Q: What does r2SCAN give for ordered Sc₀.₇₅Al₀.₂₅N (space group Pm3̄m) (under 4 GPa)?
A: The volume per atom is 10.6 Å³/atom.

Task: estimate the PET-OMat-S (machine-learned potential) result for Ca₂Rh₃In (space group R3̄m).
Answer: volume per atom 19.6 Å³/atom

Q: What does SevenNet-l3i5 (machine-learned potential) give for copper(I) arsenide (Cu₃As) (space group Pm3̄m)?
A: The volume per atom is 23.3 Å³/atom.
In experiments on Cu3As (P-3c1), the volume is 13.48 Å³/atom (diffraction).

Task: estimate the PET-MAD-S 1.6 (machine-learned potential) result for ω-titanium (under uniaxial strain of -2.4% in the [11̄00] direction).
Answer: volume per atom 16.9 Å³/atom
When unstrained Ti (P63/mmc) is measured, the volume is 17.64 Å³/atom (diffraction).